Q: What does DFT (LDA) give for rock-salt PbTe [Fm$\bar{3}$m] (under uniaxial strain of +2.4% in the [001] direction) (remark: without LO-TO splitting)?
A: The highest-frequency Γ mode without LO–TO splitting is 47 cm^-1.
Experiment gives unstrained PbTe (rock salt, Fm-3m) a highest zone-centre phonon of 18 cm⁻¹ (5 K, optical spectroscopy).

Q: What does PET-OMat-S (machine-learned potential) give for cubic Ba$_2$CaIrO$_6$ [Fm$\bar{3}$m] (under uniaxial strain of +0.8% in the [001] direction) (remark: not the ground state)?
A: The mean atomic volume is 15 Å³/atom.
Experimentally, unstrained Ba2CaIrO6 (Fm-3m) has a volume of 14.63 Å³/atom (298 K, diffraction).

Q: What does DFT-r2SCAN give for Hf3TiO8 [I-42m]?
A: The average high-frequency dielectric constant is 5.037, the direction-averaged n(0) is 2.244 and the optical anisotropy Δn (n$_e$ − n$_o$) is -0.121.

Q: What does PBE+D3(BJ) give for Br2Cl3F3 [Cm] (+1.5% biaxial strain in the (001) plane)?
A: The a-axis length is 8.805 angstrom, the b is 6.729 angstrom, the c lattice constant is 6.422 angstrom, the mass density is 2.823 g/cm^3, the average nearest-neighbor distance is 2.088 angstrom and the minimum first-shell distance around Br is 1.854 angstrom.

Q: What does HSE06@PBE give for orthorhombic GeSi$_7$ [Amm2]?
A: The calculated lowest direct band-gap energy E$_{dir}$ is 1.204 eV.

Task: estimate the DFT-PBE result for orthorhombic SnMoO$_4$F$_2$ [Pmmm].
Answer: DOS near E$_F$ (about ±0.2 eV) 0.237 states/eV per atom

Task: estimate the SevenNet-0 (machine-learned potential) result for cubic perovskite BaTiO$_3$ (4 GPa, relaxed from I4/mcm).
Answer: polycrystalline shear modulus in the Voigt-Reuss-Hill approximation 104.3 GPa, E$_{Hill}$ 261.5 GPa, single-crystal elastic constant C11 303.6 GPa, single-crystal elastic constant C12 113.4 GPa, single-crystal elastic constant C44 110.9 GPa and enthalpy with the Pm$\bar{3}$m phase taken as zero 0.00 meV per atom
Measurements on BaTiO3 (P4mm) at ambient pressure find a shear modulus of 37 GPa (298 K). Measurements on BaTiO3 (cubic, Pm-3m) at ambient pressure find a Young's modulus of 120 GPa (ceramic, above Tc), a C11 of 214 GPa, a C12 of 140 GPa and a C44 of 119 GPa.

Task: estimate the WC result for cubic Li$_3$SbTe$_4$ [Pm$\bar{3}$m].
Answer: DOS near E$_F$ (about ±0.2 eV) 0.578 states/eV per atom

Task: estimate the DFT-HSE06 result for Ba2SnTiO6 [Amm2].
Answer: calculated bandgap energy 3.8 eV

Task: estimate the DFT-r2SCAN result for orthorhombic Hf$_3$ZrO$_8$ [Amm2].
Answer: mass density 9.472 g/cm^3, average nearest-neighbor distance 2.055 angstrom, a-axis length 3.572 angstrom, b 7.141 angstrom, c lattice constant 10.37 angstrom and mean Zr-site bond distance (CN = 4) 2.070 angstrom

Task: estimate the MACE-MPA-0 (machine-learned potential) result for trigonal GeZn$_2$O$_3$ [P3m1].
Answer: single-crystal elastic constant C11 109.2 GPa, single-crystal elastic constant C12 114.8 GPa, single-crystal elastic constant C13 45.24 GPa, single-crystal elastic constant C33 117.6 GPa and single-crystal elastic constant C44 -31.94 GPa

Task: estimate the WC result for rhombohedral ScPt$_2$In$_3$ [R3m].
Answer: DOS near E$_F$ (about ±0.2 eV) 0.503 states/eV per atom

Q: What does DFT-PBE give for NiPb3P4 [I-42m] (+1% biaxial strain in the (100) plane)?
A: The DOS near E$_F$ (about ±0.2 eV) is 0.296 states/eV per atom, the strain energy is 1.073 meV per atom and the direction-averaged in-plane stress σ$_{ip}$ (positive for tension) is 0.626 GPa.

Q: What does MACE-MPA-0 (machine-learned potential) give for Ba2SrNb3O9 [P-3m1]?
A: The bulk modulus K is 160 GPa.

Task: estimate the DFT-PBE result for cubic VMnNiSn [F$\bar{4}$3m] (under 16 GPa).
Answer: DOS near E$_F$ (about ±0.2 eV) 0.773 states/eV per atom, ⟨v$_F$⟩ 1.509 10⁵ m/s, spin polarization around the Fermi energy 23.98 % and maximum local spin moment 0.766 μ_B

Q: What does BLYP give for orthorhombic VNbO$_4$ [Cmmm]?
A: The net spin moment is 0.3 Bohr magnetons per atom.